DFT results

Compound; Symmetry; Case; experiment; Functional; Remark; Maximum zone-center phonon frequency (no LO-TO splitting) [cm⁻¹]
2H-silicon carbide; -; uniaxially strained by -1.5% along [11-20], zero transverse strain; unstrained SiC (3-layer polytype, F-43m): highest zone-centre phonon = 795 cm⁻¹ (Raman); SevenNet-l3i5 (machine-learned potential); without LO-TO splitting; 797
TlNaSn2I6 (thallium sodium tin iodide); P4/mmm; -; -; PBEsol; without LO-TO splitting; 122
Si3Ge2Sn; P3m1; +1% biaxial strain in the (0001) plane, other dimensions held; -; PBEsol; without LO-TO splitting; 453
Hf3Nb4; Fmm2; -; -; PET-OMat-S (machine-learned potential); without LO-TO splitting; 167
tetrataenite (FeNi); -; uniaxially strained by +1.5% along [001], zero transverse strain; -; EAM (force field); without LO-TO splitting; 464
Ge3Si; C2/m; -; -; Tersoff (force field); without LO-TO splitting; 485
B1 zinc(II) sulfide; -; -; ZnS (F-43m): highest zone-centre phonon = 277 cm⁻¹ (Raman scattering at room temperature); CHGNet 0.3.0 (machine-learned potential); without LO-TO splitting; 41
Ti2NbMoAl12; Pmmm; -; -; PET-OMAD-S (machine-learned potential); without LO-TO splitting; 358
RuAl2; I4/mmm; +2% uniaxial strain along [100]; -; SevenNet-0 (machine-learned potential); without LO-TO splitting; 341
Cs2PbO3 (cesium lead oxide); Cmc2_1; -; -; PBEsol; without LO-TO splitting; 566
WSiC2; P6_3mc; -; -; PET-OMat-S (machine-learned potential); without LO-TO splitting; 795
MgCdS2 (magnesium cadmium sulfide); R-3m; -; -; PBEsol; without LO-TO splitting; 281
AlInPSb; R3m; -; -; LDA; without LO-TO splitting; 417
ThCu2Si2 (thorium copper silicide); I4/mmm; -; -; PET-OMat-S (machine-learned potential); without LO-TO splitting; 388
CoNi6Cu intermetallic; P4/mmm; -; -; MACE-MPA-0 (machine-learned potential); without LO-TO splitting; 267
C15 Pt2Ca; Fd-3m; -; -; PBE; without LO-TO splitting; 212
ZrGe2SiO8; Cmmm; +0.8% biaxial strain in the (001) plane; -; PBEsol; without LO-TO splitting; 824
HZO; P-4m2; -1% equibiaxial strain in (001); -; SevenNet-0+D3(BJ) (machine-learned potential); without LO-TO splitting; 657
tetragonal cuprous sulfide; -; -1% [110] uniaxial strain; -; r2SCAN; without LO-TO splitting; 325
TaMoN2 (tantalum molybdenum nitride); P-3m1; -; -; PET-OMat-S (machine-learned potential); without LO-TO splitting; 548
rhombohedral perovskite lanthanum aluminum oxide; -; -; -; PBEsol; without LO-TO splitting; 755
2H-SiGe; -; -1.5% [11-20] uniaxial strain; Si0.5Ge0.5 (diamond-type random alloy, Fd-3m): highest zone-centre phonon = 490 cm⁻¹ (film, 300 K, Raman scattering); PET-OMAD-S (machine-learned potential); without LO-TO splitting; 404
2H-tungsten diselenide; -; +1% equibiaxial strain in (0001); unstrained WSe2 (P63/mmc): highest zone-centre phonon = 310 cm⁻¹ (resonant Raman scattering); rev-vdW-DF2; without LO-TO splitting; 297
Al4N3P; P-6m2; -; -; PET-OMat-S+D3(BJ) (machine-learned potential); without LO-TO splitting; 928
Ag8SbAs3; Amm2; -; -; MACE-MPA-0 (machine-learned potential); without LO-TO splitting; 146
SnHfS2Se2; P3m1; -0.75% [11-20] uniaxial strain; -; SevenNet-l3i5+D3(BJ) (machine-learned potential); without LO-TO splitting; 316
lanthanum dititanate; Cmc2_1; -1% equibiaxial strain in (010); -; PBEsol; without LO-TO splitting; 803
AlMo intermetallic; Cmmm; same cell size and shape as TiMo; -; MACE-MPA-0 (machine-learned potential); without LO-TO splitting; 273
GaAlAs2 (gallium aluminum arsenide); P3m1; -; -; PBEsol; without LO-TO splitting; 354
Cd2SeTe; P3m1; +1.5% biaxial strain in the (0001) plane; -; PET-OMat-S (machine-learned potential); without LO-TO splitting; 161
GeSi3; P2/m; +1.6% biaxial strain in the (001) plane; Si0.75Ge0.25 (diamond-type random alloy, Fd-3m): highest zone-centre phonon = 502 cm⁻¹ (film, 300 K, Raman scattering); PET-MAD-S 1.6 (machine-learned potential); without LO-TO splitting; 485
tungsten dinitride; Fd-3m; uniaxially strained by +4.5% along [001], zero transverse strain; -; PBE; without LO-TO splitting; 1128